DFT results

| Crystal | Symmetry | Case | lab value | Method | Calculated energy gap [eV] |
|---|---|---|---|---|---|
| Zr₄N₂O₅ | I4cm | (110)-plane biaxial strain: +1% | - | HSE06 | 3.58 |
| Be2Mg3SSe4 | I-4m2 | - | - | GW (G₀W₀@r2SCAN) | 4.38 |
| thortveitite-type In₂Si₂O₇ | - | P = 10 GPa | - | LC-ωPBE | 10.47 |
| M-NbGdO₄ | - | -1% [010] uniaxial strain | unstrained NbGdO4 (monoclinic fergusonite, C2/c): band gap 4.93 eV (powder, UV-vis diffuse reflectance) | PBEsol | 3.32 |
| Sc₄TeS₂ | Cmcm | (010)-plane biaxial strain: +1.5% | - | LDA | 0.00 |
| CaSr₂BaSb₂O | I4mm | - | - | HSE06 | 1.53 |
| ordered Hg₀.₇₅Zn₀.₂₅S | P4̄3m | ordered, space group P4̄2m | - | HSE06 | 1.04 |
| NOClF₄ | I4cm | P = 0.5 GPa | - | HSE06+D3 | 3.70 |
| cubic quadruple perovskite Mn₇LaO₁₂ | - | P = 8 GPa | - | HSE06 | 0.00 |
| Sc₂GeO₅ | C2/c | +2% strain along [010], no Poisson relaxation | - | WC | 4.11 |
| O | I4/mmm | P = 2 GPa | - | r2SCAN+D3(BJ) | 0.00 |
| Ti-Ta compound Ti₅Ta | P6̄2m | +2.4% [0001] uniaxial strain | - | r²SCAN | 0.00 |